According to LDA, Cd1 S2 Zn1 in P3m1 (P3m1-ordered, unlike-pair fraction 12%) has a heat of formation of -0.73 eV per atom.

At the r2SCAN level, Al2 Ca1 Hf1 O6 in P4/mmm shows a heat of formation of -3.26 eV per atom.

According to PBEsol, BaFe2Te3 in Cmcm (remark: doubtful) has a heat of formation of -0.46 eV per atom.

At the rev-vdW-DF2 level, F2 Ge1 I2 Pb1 in R-3m shows a heat of formation of -1.28 eV per atom.

According to PET-OMAD-S (machine-learned potential), Pt1 Si4 Ti3 in Pm has a heat of formation of -0.68 eV per atom.

At the PET-MAD-S 1.6 (machine-learned potential) level, Mg2 Sr1 Tl1 in P4/mmm (remark: doubtful: it relaxed to a cell whose proportions differ from the given one's by over 8%) shows a heat of formation of -0.09 eV per atom.

At the PBE+D3(BJ) level, Hf1 S1 Se3 Sn1 in P3m1 shows a heat of formation of -0.93 eV per atom.

According to r2SCAN, Ge5SiN8 in I-4 (remark: doubtful: it includes the strain energy of another functional's geometry) has a heat of formation of -0.29 eV per atom.

According to r2SCAN, HfW3Si3Ge in Pm (remark: doubtful: it includes the strain energy of another functional's geometry) has a heat of formation of -0.09 eV per atom.

According to PBEsol, C1 N2 Nb1 Ta2 in P-6m2 has a heat of formation of -1.03 eV per atom.

According to PET-OMat-S (machine-learned potential), Mo2 Nb1 W1 in Imm2 has a heat of formation of -0.07 eV per atom.

At the LDA level, F6 P1 Rb1 in R-3 (remark: doubtful: it includes the strain energy of another functional's geometry) shows a heat of formation of -3.04 eV per atom.

At the PBEsol level, Cu1 Li1 O1 in Cmme shows a heat of formation of -1.06 eV per atom. Experimentally, Cu1 Li1 O1 (I4/mmm) has a formation enthalpy of -391.1 kJ/mol, or -1.351 eV/atom (powder, 298 K, HCl solution calorimetry at room temperature).

According to r2SCAN, Co3 N1 Pb1 in Pm-3m (remark: doubtful) has a heat of formation of 0.22 eV per atom.

According to MACE-MPA-0 (machine-learned potential), PtGeSSe in P4mm has a heat of formation of -0.04 eV per atom.

At the r2SCAN level, Mo3 O5 Se4 in Amm2 (remark: doubtful: it includes the strain energy of another functional's geometry) shows a heat of formation of -1.15 eV per atom.

At the MACE-MPA-0 (machine-learned potential) level, C2 Mn6 Pt1 Ru1 in P4/mmm shows a heat of formation of -0.13 eV per atom.

At the LAK level, HfZrB2 in P4/mmm shows a heat of formation of -0.38 eV per atom.

At the rVV10 level, Mo2S3Se in P3m1 shows a heat of formation of -0.86 eV per atom.

At the LDA level, O1 Rb1 in Fm-3m shows a heat of formation of -0.64 eV per atom. When Rb2O2 (Immm) is measured, the formation enthalpy is -478.66 kJ/mol, or -1.2402 eV/atom (298 K).

At the r2SCAN level, Ge3 Si2 Sn1 in Cc shows a heat of formation of 0.04 eV per atom.

At the PW91 level, C7 Nb5 Ta2 in C2/m (C2/m-ordered, unlike-pair fraction 38%) (remark: doubtful: it includes the strain energy of another functional's geometry) shows a heat of formation of -0.64 eV per atom.

According to r2SCAN, NiCu in P4/nmm (remark: doubtful: it includes the strain energy of another functional's geometry) has a heat of formation of 0.04 eV per atom.

According to r2SCAN, K6 Nb1 Se8 V1 in R3 has a heat of formation of -1.28 eV per atom.